Task: estimate the LDA result for Sn2CGe in R3m (+2.25% biaxial strain in the (0001) plane, other dimensions held).
Answer: avg. NN distance r_NN 2.325 angstrom, minimum distance from Ge to its nearest neighbors 2.546 angstrom and maximum first-shell bond length around germanium 2.641 angstrom

Q: What does MACE-MPA-0 (machine-learned potential) give for a 2D slab of BiIn2SbTe6 (+2% uniaxial strain along a shortest lattice vector)?
A: The strain energy is 1.575 meV per atom and the uniaxial stress as force per unit width (positive for tension) is 0.097 N/m.

Task: estimate the revPBE result for wurtzite Si0.5Ge0.5 (remark: doubtful).
Answer: m_e* 0.13 m0

Q: What does PBEsol give for trigonal BC2Hf2Zr in No. 156 (+1% uniaxial strain along [0001])?
A: The calculated energy band gap is 0.00 eV.

Q: What does PBE give for w-BN in P63mc (+2.4% biaxial strain in the (0001) plane)?
A: The average volume per atom is 6.2 Å3/atom.
Experimentally, unstrained BN (F-43m) has a volume of 5.91 Å³/atom (diffraction).

Task: estimate the PBEsol result for trigonal CoMo2Ru in No. 156.
Answer: average volume per atom 13.7 Å3/atom

Q: What does rev-vdW-DF2 give for monoclinic Ge4SSe2Te in No. 6 (-1.5% uniaxial strain along [010])?
A: The calculated E_g (direct) is 0.694 eV.

Q: What does PBE give for tetragonal AlBP2 in No. 115?
A: The calculated energy band gap is 0.72 eV.